DFT results

EAM (force field) gives Co3PtNi2 in P2/m (+2.25% uniaxial strain along [010]) a cell volume per atom of 11.6 A^3/atom. HSE06+D3(BJ) predicts that C18H10F2N2O4 in P-1 (at 2 GPa) has a cell volume per atom of 9.1 A^3/atom. Experimentally, C18H10F2N2O4 (P-1) at ambient pressure has a volume of 10.92 Å³/atom (293 K, diffraction). r2SCAN gives CuAsN2 in C2 a cell volume per atom of 11.6 A^3/atom. PBEsol gives MgCdZn2O4 in I-42m a cell volume per atom of 12.8 A^3/atom.